First-principles data

- SnSi2Ge (space group Cm): PBE volume 24.9 Å^3/atom
- ordered AlAs0.25P0.75 (space group P-43m): PBEsol volume 21.0 Å^3/atom
- ordered Sn0.25Ge0.75 (space group P3m1): PBEsol crystallographic density Dx 5.441 g/cm^3, mean NN distance 2.514 Å, cell parameter a 4.154 Å, c 6.875 Å, average distance d_avg from Ge to the 4 nearest atoms 2.541 Å
- CdI2-type tin diselenide, nanosheet, 2 ML: MACE-MPA-0+D3(BJ) (machine-learned potential) energy of cleavage 0.39 J m-2
- intermetallic Gd2ThFe9 (space group R3m): PET-OMat-S (machine-learned potential) isotropic aggregate VS 1.945 km/s, Debye temperature ΘD from the average sound velocity 260.9 K
- hafnium tin oxide HfSnO4 (space group Cmmm), (0 1 0) surface plane, 3.4 Å thick layer: PBEsol WF 5.94 eV
- yttrium scandium indium nitride YSc2InN4 (space group I-4m2), zirconium atom occupying an yttrium lattice site, 1 of 4 replaced: MACE-MPA-0 (machine-learned potential) substitution energy E_sub -0.60 eV
- baddeleyite-type TaNO, (0 0 1) surface plane, 7.7 Å thick layer: PBE0@PBE E_vac − E_VBM 8.04 eV
- hcp strontium: PBE+D3(BJ) computed bandgap 0.00 eV [expt.: Sr (fcc, Fm-3m): band gap = 0 eV (a metal, no gap)]
- AlNb6SiC4 (space group P-6m2), chlorine atom occupying a carbon lattice site (site 2 of 2), 1 of 16 replaced: PBEsol density of states within about 0.4 eV of the Fermi energy 0.404 states/eV per atom
- ordered Ge0.5Si2.5N4 (space group R-3m), neutral silicon-site vacancy (4-fold site), 28-atom supercell, elemental reference states: MACE-MPA-0+D3(BJ) (machine-learned potential) formation energy 8.67 eV
- B20 AlPt, (0 0 1) surface plane, 4.9 Å thick layer: r²SCAN (remark: doubtful: it includes the strain energy of another functional's geometry) surface energy per unit area 1.53 J m-2
- ordered GeS0.5Se0.5 (space group P21/m), nanosheet, 3 ML: PBE0@PBE conduction band minimum below the vacuum level 3.07 eV
- ordered InP0.25As0.75 (space group Amm2), lead atom occupying an indium lattice site (next to 2 As and 2 P), with 12.5% lead: PBEsol cell parameter a 4.326 Å, unit-cell parameter b 8.588 Å, c 12.19 Å, average bond length at the dopant site (4 nearest neighbors) 2.735 Å, relative change in mean atomic volume 2.794 %
- wurtzite Si0.5Ge0.5 (space group P63mc), (11-20) surface plane, H-terminated 9.9 Å slab: MS2 conduction band minimum below the vacuum level 3.14 eV
- HfSn2GeO8 (space group Cmm2), neutral H interstitial, 24-atom cell: LDA computed largest spacing between adjacent energy levels near the Fermi level 1.596 eV, computed gap between the highest occupied and lowest unoccupied levels 0.000 eV
- InTlGeCl3I3 (space group R3m): revPBE (remark: doubtful: the gap is so narrow that the bands may be inverted) directional harmonic mean hole mass ⟨1/mh*⟩⁻¹ 1.151 mₑ
- hafnium zirconium niobium oxide HfZrNb2O8 (space group Pm): r²SCAN (remark: doubtful) density of states within about 0.4 eV of the Fermi energy 0.413 states/eV per atom
- Zr3GeO8 (space group I-42m), scandium atom occupying a zirconium lattice site (4-fold site), 1 of 6 replaced: PBEsol substitution energy E_sub 2.59 eV
- L12 FeNi3, (1 1 1) surface plane, 6.0 Å thick layer: WC density of states within about 0.2 eV of the Fermi energy 0.979 states/eV per atom, maximum atom-resolved spin moment 2.905 Bohr magnetons
- NiS (nickel(II) sulfide) (space group Fm-3m), (0 0 1) surface plane, 4.7 Å thick layer: PBE density of states within about 0.2 eV of the Fermi energy 0.980 states/eV per atom
- ordered Ga0.5Al0.5N (space group P3m1), neutral nitrogen-site vacancy (next to 1 Al and 3 Ga), 32-atom simulation cell: PBE computed largest spacing between adjacent energy levels near the Fermi level 1.792 eV, computed gap between the highest occupied and lowest unoccupied levels 0.000 eV
- Si2CGe (space group P3m1), (11-20) surface plane, 5.2 Å thick layer: PBEsol WF 5.15 eV
- Cd3Mg3Zn2S5Se3 (space group Cm): PBE volume 24.7 Å^3/atom
- intermetallic AuCuSn2 (space group P-3m1), (10-10) surface plane, 7.3 Å thick layer: PBEsol WF 4.25 eV
- CdMgSSe (space group P3m1), aluminum atom occupying a magnesium lattice site, 1 of 9 replaced: PBEsol cell parameter a 4.178 Å, c 6.758 Å, average bond length at the dopant site (4 nearest neighbors) 2.393 Å, relative change in mean atomic volume 0.450 %
- 3R-molybdenum disulfide (space group R3m), nanosheet, 2 ML: SCAN (remark: doubtful) E_vac − E_VBM 5.65 eV [expt.: MoS2 (2H monolayer, P63/mmc): ionisation energy = 6.02 eV (monolayer, UPS)]
- indium aluminum oxide InAlO3 (space group P63/mmc), (10-10) surface plane, 8.5 Å thick layer: PBEsol E_vac − E_VBM 5.79 eV
- ordered W0.5Mo0.5N (space group P3m1), (11-20) surface plane, 7.3 Å thick layer: PBE (remark: doubtful: it includes the strain energy of another functional's geometry) surface energy per unit area 1.24 J m-2
- InB3N4 (space group P-43m): PBE computed bandgap 3.45 eV
- bismuth selenide Bi2Se (space group I41/amd), phosphorus atom occupying a selenium lattice site, 1 of 8 replaced: PBEsol cell parameter a 8.154 Å, c 5.595 Å, average bond length at the dopant site (4 nearest neighbors) 2.732 Å, relative change in mean atomic volume -0.860 %
- intermetallic NbWAl10 (space group P312), neutral aluminum-site vacancy (site 4 of 5), 36-atom simulation cell: PBE average outward displacement of the defect's nearest neighbors -0.021 Å, maximum host-atom displacement 0.137 Å